First-principles data

H12CuSnN2O6 (space group P-1, no. 2), -1.5% biaxial strain in the (100) plane / hybrid DFT (HSE06) / magnetic moment 0.05 μ_B/atom
Co-Ru compound CoRu2 (space group Fm-3m, no. 225) / DFT-PBEsol / magnetic moment 0.52 μ_B/atom
Mn-Fe compound MnFe2 (space group P-3m1, no. 164), -4.5% biaxial strain in the (0001) plane / DFT-PBE (remark: doubtful: the cell isn't fully relaxed; without LO-TO splitting) / highest Γ-point phonon frequency 288 cm⁻¹
α-NaS (space group P-62m, no. 189), +2% biaxial strain in the (0001) plane, other dimensions held / HSE06@PBE / computed minimum direct band gap 2.794 eV
half-Heusler ZrCoBi / WC / conduction-band effective mass 1.70 m_e
potassium palladium fluoride KPdF3 (space group Pm-3m, no. 221) / DFT-PBEsol / calculated density 4.455 g cm⁻³ / mean nearest-neighbour distance 2.288 Å / unit-cell parameter a 4.226 Å / ⟨d_NN⟩ (Pd site, 6-fold coordination) 2.113 Å [experimental value: KPdF3 (orthorhombic, GdFeO3 type, Pnma): density = 4.4 g/cm³ (calculated from X-ray cell)]
tantalum niobium oxide TaNbO5 (space group P2/m, no. 10), -1.5% biaxial strain in the (010) plane / PET-OMAD-S+D3(BJ) (machine-learned potential) / E_strained − E_unstrained 9.112 meV per atom / mean biaxial stress (tension positive) -8.461 GPa
Sc4AsN3 (space group Cm, no. 8) / DFT-PBEsol / heat of formation -1.49 eV/atom
Al6AsP2Sb3 (space group Cm, no. 8), +1.6% uniaxial strain along [001] / DFT-PBE / hole effective mass m_h* harmonically averaged over directions 0.204 m_e / E_strained − E_unstrained 1.975 meV per atom / stress along the uniaxial loading direction (positive for tension) 1.519 GPa
niobium phosphide NbP (space group Fm-3m, no. 225) / revPBE / electronic density of states near the Fermi level (within about 0.2 eV) 0.768 states/eV per atom / energy difference ΔE with respect to the I41md phase 394.6 meV per atom
InSb3Se3Te3 (space group Cm, no. 8) / PBE+D3(BJ) (remark: doubtful) / electronic density of states near the Fermi level (within about 0.2 eV) 0.039 states/eV per atom
B27 TiSi, -0.75% uniaxial strain along [001] / DFT-PBE / d_max from Si to its first coordination shell 2.762 Å / strain averaged over the two transverse directions 0.168 %
LaYV2O6 (space group Pmn21), +4.5% shear strain between [001] and [100] / DFT-PBEsol / magnetic moment 0.40 μ_B/atom
LiAlPBr (space group R3m, no. 160) / DFT (LDA) / electronic density of states near the Fermi level (within about 0.2 eV) 0.313 states/eV per atom / mean carrier speed at the Fermi energy 2.486 10⁵ m/s
tantalum niobium selenide TaNbSe8 (space group P422, no. 89) / revPBE / average volume per atom 23.8 A^3/atom
Ga3SbN4 (space group P3m1, no. 156) / DFT (LDA) / density of states at the Fermi energy 0.343 states/eV per atom
CuAu-I-type Ga2SbAs, -0.5% biaxial strain in the (001) plane / DFT-PBE / strain component in the direction normal to (001) 0.414 %
europium germanide EuGe2 (space group P6/mmm, no. 191), +3% biaxial strain in the (0001) plane / DFT-PBE (remark: doubtful) / electronic density of states near the Fermi level (within about 0.2 eV) 0.392 states/eV per atom / degree of spin polarisation around E_F 16.28 %
Cu2SSe (space group P3m1, no. 156), +2% biaxial strain in the (0001) plane / PET-OMat-S (machine-learned potential) / average volume per atom 19.2 A^3/atom
ScSb3Se4Te2 (space group R3m, no. 160) / MACE-MPA-0+D3(BJ) (machine-learned potential) / isotropic shear modulus μ (Hill approximation) 17.01 GPa / Hill-averaged Young's modulus 43.24 GPa
molybdenum aluminum selenide Mo4AlSe8 (space group F-43m, no. 216), started as F-43m / DFT-PBE / magnetic moment 0.07 μ_B/atom
Mg3SbBi (space group P3m1), -0.8% biaxial strain in the (0001) plane / DFT-PBEsol / strain component in the direction normal to (0001) 0.476 %
Ag2La2Si3O10 (space group I4/mmm, no. 139) / DFT-PBEsol (remark: without LO-TO splitting) / highest Γ-point phonon frequency 985 cm⁻¹
indium gallium phosphide In3GaP4 (space group P-43m, no. 215) / GLLB-SC / computed minimum direct band gap 1.712 eV [experimental value: In0.75Ga0.25P (P63mc): band gap = 1.6 eV (nanostructure, 10 K, photoluminescence assigned to band-to-band emission)]